Calculated properties

orthorhombic tridymite (O<sub>2</sub>Si) (space group C222<sub>1</sub>), +1.5% uniaxial strain along [010]; non-SCC DFTB (tight binding); volume 14.0 A^3/atom; vs experiment: unstrained O2Si (C2221): volume = 15.08 Å³/atom (diffraction)
CeTe (space group Fm-3m), +1.5% biaxial strain in the (001) plane; CHGNet 0.3.0 (machine-learned potential); volume 32.9 A^3/atom; vs experiment: unstrained CeTe (Fm-3m): volume = 31.95 Å³/atom (diffraction)
ordered InAl0.5Ga0.5O3 (space group R3), -2% isotropic strain within the (0001) plane; PET-OMat-S (machine-learned potential); volume 10.8 A^3/atom
Mg<sub>6</sub>S<sub>7</sub>Zn (space group R-3m), +1% uniaxial strain along [0001]; PBEsol; volume 17.2 A^3/atom
MgY2O4 (space group I4/mmm), at 2 GPa; r²SCAN; volume 11.8 A^3/atom
AlBFe<sub>3</sub> (space group Pm-3m); LAK (remark: doubtful); volume 12.1 A^3/atom
AsGaIn<sub>2</sub>N<sub>2</sub> (space group Imm2); r²SCAN; volume 17.5 A^3/atom
NbO<sub>4</sub>V (space group Cmmm), +3% biaxial strain in the (001) plane; PBEsol; volume 11.1 A^3/atom
AlBAs2 (space group P-6m2); PBE+D3(BJ); volume 25.1 A^3/atom
LiSbS2 (space group P4/mmm), at 4 GPa; MACE-MPA-0 (machine-learned potential); volume 18.9 A^3/atom
MgGeN2 (space group R-3m), -2% biaxial strain in the (0001) plane; MACE-MPA-0+D3(BJ) (machine-learned potential); volume 9.3 A^3/atom
Mn3Sn (space group I4/mmm), +2.4% biaxial strain in the (001) plane; CHGNet 0.3.0 (machine-learned potential) (remark: doubtful: it relaxed to a cell whose proportions differ from the given one's by over 8%); volume 15.8 A^3/atom; vs experiment: unstrained Mn3Sn (P63/mmc): volume = 15.77 Å³/atom (diffraction)
MgZnGe2O6 (space group Cm); rigid-ion Morse (force field); volume 10.9 A^3/atom
MoPtSe<sub>2</sub>Te<sub>2</sub> (space group Pm); r2SCAN+rVV10; volume 24.0 A^3/atom
InO<sub>4</sub>V<sub>2</sub> (space group Fd-3m); LDA (remark: not the ground state); volume 11.2 A^3/atom
Ba<sub>2</sub>FSb (space group P4/mmm); SevenNet-0 (machine-learned potential); volume 36.2 A^3/atom